crystal, symmetry, case, experimental value, theory, remark, result
Pr2AlNiO6, R-3, -, -, HSE12s, "doubtful: the run may have ended in a false, metastable or unconverged electronic or spin state", highest spin moment of any atom 1.745 μ_B
vanadous chloride (VCl2), "C2/m, No. 12", strained +4.5% in shear between [010] and [001], -, MVS, -, highest spin moment of any atom 2.663 μ_B
FeLaO6Sr2, "Fm-3m, No. 225", lattice fixed to that of Ba2LaFeO6, -, hybrid DFT (HSE06), -, highest spin moment of any atom 2.900 μ_B
Al3Cl4O4V, "Fmm2, No. 42", lattice fixed to that of Sc3VO4Cl4, -, rev-vdW-DF2+U, -, highest spin moment of any atom 1.928 μ_B
IrPrSi, "P4/nmm, No. 129", -, -, DFT (r2SCAN), doubtful: it relaxed to a cell whose proportions differ from the given one's by over 8%; 4f levels left out; 4f moments left out, highest spin moment of any atom 0.000 μ_B
Au5V, "Amm2, No. 38", -, -, hybrid DFT (HSE06), -, highest spin moment of any atom 2.698 μ_B
BaO6RhSi, "P312, No. 149", -, -, DFT (r2SCAN), -, highest spin moment of any atom 1.223 μ_B
CsErS2, R-3m, -, -, HSEsol, -, highest spin moment of any atom 2.996 μ_B
TmBi2O4Br, P4/mmm, -, -, HISS, "doubtful: the run may have ended in a false, metastable or unconverged electronic or spin state", highest spin moment of any atom 1.949 μ_B
FeGaLa2O6, "R-3, No. 148", -, -, PBEsol+SOC, not the ground state, highest spin moment of any atom 3.937 μ_B; largest magnitude of the atomic orbital moment μL 0.020 μ_B
NaTlFe2O4, C2, -, -, PBEsol+SOC, -, highest spin moment of any atom 3.188 μ_B; largest magnitude of the atomic orbital moment μL 0.016 μ_B
nickel(II) stannate (NiSnO3), "R3c, No. 161", -, -, DFT (r2SCAN), not the ground state, highest spin moment of any atom 1.680 μ_B
Cs2PuBr3Cl3, P1, -, -, DFT (r2SCAN), -, highest spin moment of any atom 4.387 μ_B
NaFeO6Cl, P312, -, -, PBEsol+SOC, -, highest spin moment of any atom 1.609 μ_B; largest magnitude of the atomic orbital moment μL 0.006 μ_B
BaMo2O4, "Imma, No. 74", -, -, DFT (r2SCAN), -, highest spin moment of any atom 1.809 μ_B
wolframite-type NiMoO4, P2/c, -, "NiMoO4 (C2/m): ordered moment = 1.62 μB (for Ni, 1.5 K, neutron powder diffraction)", M05, not the ground state, highest spin moment of any atom 1.694 μ_B
F6MnNi, "R-3, No. 148", -, -, TASK, -, highest spin moment of any atom 3.077 μ_B
NbReSSe3, P3m1, -, -, r²SCAN+D3(BJ), -, highest spin moment of any atom 0.569 μ_B
Hg2MnS2Se2Zn, "P1, No. 1", "+3% biaxial strain parallel to (001), zero out-of-plane strain", -, DFT (LDA), -, highest spin moment of any atom 4.631 μ_B
A15 V3Ga, Pm-3n, on the lattice of V3Al, -, DFT-PBEsol, doubtful, highest spin moment of any atom 0.004 μ_B; degree of spin polarisation around EF -1.88 %
Mg2O4V, "C2/m, No. 12", -, -, HSE12, -, highest spin moment of any atom 0.858 μ_B
BaNi, "P6_3/mmc, No. 194", lattice fixed to that of BaPt, -, optB86b-vdW, -, highest spin moment of any atom 0.000 μ_B
BaNiZnF6, P312, -, -, M05-2X, -, highest spin moment of any atom 1.829 μ_B
As2CuMn2O8, "P-1, No. 2", -, -, TPSSh, -, highest spin moment of any atom 4.566 μ_B
InFeF6, P-1, -1.5% uniaxial strain along [11-20], -, DFT (LDA), -, highest spin moment of any atom 3.876 μ_B
HfMnO3, "R-3, No. 148", lattice fixed to that of MnPtO3, -, vdW-DF-cx, -, highest spin moment of any atom 4.370 μ_B
O6RuSrTe, "P312, No. 149", [0001] axis strained uniaxially by -2.4%, -, DFT (LDA), -, highest spin moment of any atom 1.398 μ_B
GdKO2, R-3m, -, -, HSE12s, -, highest spin moment of any atom 6.963 μ_B
MnZnSe2, P-4m2, -, -, DFT (LDA), not the ground state, highest spin moment of any atom 4.495 μ_B
La2Mn2O3Te2, "I4/mmm, No. 139", "(100) biaxial strain, ε = -0.8%", -, hybrid DFT (HSE06), doubtful: the result may have an error that comes from the set-up or the analysis, highest spin moment of any atom 4.237 μ_B
CdO3V, "Cmcm, No. 63", -, -, DFT (r2SCAN), -, highest spin moment of any atom 0.789 μ_B
molybdenum(III) bromide (MoBr3), "R-3c, No. 167", -, -, DFT-PBEsol, not the ground state; doubtful: two programs disagree under PBEsol, highest spin moment of any atom 2.270 μ_B